Simulation summary

| crystal | space group | system | theory | remark | result | measured |
|---|---|---|---|---|---|---|
| ordered Zr0.5Ti0.5Si | Pmc2_1, no. 26 | - | LDA | - | density of states within about 0.2 eV of the Fermi energy 0.297 states/eV per atom | - |
| In5AlN4As2 | Cm, no. 8 | - | LDA | - | cell volume per atom 17.6 Å³ per atom | - |
| intermetallic Ba2SrCa3Hg4 | Pm, no. 6 | - | GGA-PBEsol | - | density of states within about 0.4 eV of the Fermi energy 0.919 states/eV per atom; ΔE_mix vs. Amm2 Sr3Ca3Hg4 and Amm2 Ba3Ca3Hg4 4.196 meV/atom | - |
| (110)-oriented AuCd-type MoIr surface | - | 10.6 Å thick film | GGA-PBE | - | average distance from each atom to its closest neighbor 2.637 Å; z_max − z_min of the slab's atomic positions 9.156 Å; closest atom–atom distance 2.560 Å | - |
| (110)-oriented B2 ScAg surface | Pm-3m, no. 221 | 12.2 Å thick film | MACE-MPA-0 (machine-learned potential) | - | surface formation energy 1.06 J/m2 | - |
| (010)-oriented Ga3P2As surface | Imm2, no. 44 | 5.9 Å thick film | HSE06@PBE | - | calculated bandgap 0.90 eV | - |
| PdCrO2 delafossite | - | - | GGA-PBE | not the ground state | density of states within about 0.4 eV of the Fermi energy 0.441 states/eV per atom; spin polarization near EF 31.93 %; largest single-site spin moment (m_max) 2.755 μB | ordered moment = 2.2 μB (delafossite, single crystal, for Cr, 2 K, single-crystal neutron diffraction) |
| calcium zinc fluoride (CaZn3F8) | Pm-3m, no. 221 | - | GGA-PBEsol | - | cell volume per atom 11.1 Å³ per atom | - |
| intermetallic TiNbW2Al12 | Fmmm, no. 69 | mercury incorporated on the aluminum sublattice (HgAl) (next to 8 Al, 1 Nb, 1 Ti and 2 W), substitution level 1/24 | r2SCAN+SOC | doubtful: the average over energy may be far from the value at the Fermi level itself, and can even change the other way | density of states within about 0.4 eV of the Fermi energy 0.250 states/eV per atom | - |
| (11-20)-oriented intermetallic NiCuAl surface | P3m1, no. 156 | 5.3 Å thick film | GGA-PBEsol | - | density of states within about 0.2 eV of the Fermi energy 0.548 states/eV per atom | - |
| chalcopyrite MgSiAs2 | I-42d, no. 122 | - | HSEsol | - | calculated bandgap 1.77 eV | optical gap = 1.83 eV (at an unstated temperature) |
| (11-20)-oriented intermetallic MgTiNi2Bi2 surface | R3m, no. 160 | 6.4 Å thick film | GGA-PBE | - | surface formation energy 1.10 J/m2 | - |
| VSn2S2Se4 | C2/m, no. 12 | 2D form, 1-layer slab | PBE+D3(BJ) | - | average distance from each atom to its closest neighbor 2.541 Å; vertical distance between the top and bottom atoms 3.275 Å; unit-cell edge length a 3.573 Å; cell parameter along the b axis 19.43 Å | - |
| (0001)-oriented intermetallic MnCo2 surface | P-3m1, no. 164 | 5.9 Å thick film | MEAM (force field) | - | surface formation energy 1.79 J/m2 | - |
| (11-20)-oriented delafossite AgAlO2 surface | R-3m, no. 166 | 8.7 Å thick film | r²SCAN | - | valence band maximum below the vacuum level 5.43 eV | - |
| intermetallic PtPdZn2 | Pmmm, no. 47 | - | GGA-PBEsol | - | formation energy per atom -0.58 eV atom⁻¹ | - |
| cesium barium iodide (CsBaI3) | Pnma, no. 62 | (010) slab, 10.5 Å thick film | r²SCAN | - | average distance from each atom to its closest neighbor 3.466 Å; z_max − z_min of the slab's atomic positions 8.997 Å; closest atom–atom distance 3.305 Å | - |
| Cd | Fm-3m, no. 225 | - | GGA-PBE | - | unit-cell edge length a 4.512 Å; mass per unit volume 8.127 g/cm³; average distance from each atom to its closest neighbor 3.191 Å; closest atom–atom distance 3.191 Å | Cd (hcp, P63/mmc): density = 8.64 g/cm³ (293 K) |
| (110)-oriented intermetallic TiRhCoAl surface | P4mm, no. 99 | 6.4 Å thick film | r²SCAN | - | density of states within about 0.2 eV of the Fermi energy 0.466 states/eV per atom | - |
| tin silicide (SnSi2) | I-4m2, no. 119 | - | GGA-PBE | - | formation energy per atom 0.15 eV atom⁻¹ | - |
| CdZnGeO4 | Pmma, no. 51 | - | PBE+D3(BJ) | doubtful | directionally averaged hole effective mass (harmonic mean) 3.284 m_0 | - |
| (10-10)-oriented intermetallic WCu5 surface | P6_322, no. 182 | 11.7 Å thick film | GGA-PBE | - | average distance from each atom to its closest neighbor 2.533 Å; z_max − z_min of the slab's atomic positions 10.42 Å; closest atom–atom distance 2.481 Å | - |
| wurtzite AlP | - | - | PBE0 | - | calculated widest band gap in the vicinity of the Fermi level 3.438 eV; calculated energy of the lowest unoccupied state relative to the highest occupied state 3.438 eV | AlP (zincblende, F-43m): band gap = 2.45 eV (298 K, indirect) |
| Hf2SnSiO8 | I-4m2, no. 119 | - | GGA-PBEsol | - | static dielectric constant ε0 38.2 | - |
| (11-20)-oriented ordered Sc0.5Al0.5N surface | R-3m, no. 166 | 6.0 Å thick film | LDA | doubtful: it includes the strain energy of another functional's geometry | surface formation energy 2.84 J/m2 | - |
| ordered GeS1.75Se0.25 | P3m1, no. 156 | phosphorus incorporated on the sulfur sublattice (PS) (site 2 of 7), 3.57% P doping | LDA | doubtful | total spin moment ms of the cell 0.038 μB; largest single-site spin moment (m_max) 0.010 μB | - |
| intermetallic RhCu2Al2 | R3m, no. 160 | silicon incorporated on the aluminum sublattice (SiAl) (next to 6 Al, 3 Cu and 3 Rh), 12.5% Si doping | r²SCAN | - | unit-cell edge length a 2.753 Å; lattice constant c 30.39 Å; doped-site bond distance d_avg, averaged over the 12 nearest neighbours 2.634 Å; atomic volume change ΔΩ/Ω0 -0.435 % | - |
| niobium oxide (Nb2O5) | Pmmn, no. 59 | (010) slab, 6.4 Å thick film | GGA-PBEsol | - | surface formation energy 0.77 J/m2 | - |
| barium platinum antimonide (BaPtSb) | P-6m2, no. 187 | (11-20) slab, 9.2 Å thick film | r²SCAN | - | WF 3.52 eV | - |
| Si5C3Ge2 | P3m1 | neutral Si-on-C antisite (site 2 of 3), 30-atom cell | GGA-PBE | - | mean outward relaxation of the nearest neighbours around the defect 0.292 Å; maximum host-atom displacement 0.514 Å | - |
| (110)-oriented LiAsSe2 surface | C2/m, no. 12 | 5.4 Å thick film | GGA-PBEsol | - | valence band maximum below the vacuum level 5.16 eV | - |
| hcp Cu | P6_3/mmc, no. 194 | neutral vacancy (VCu), relative to the pure elements, supercell of 36 atoms | GGA-PBEsol | doubtful | E_f 1.15 eV | Cu (fcc, Fm-3m): vacancy formation energy = 1.28 eV |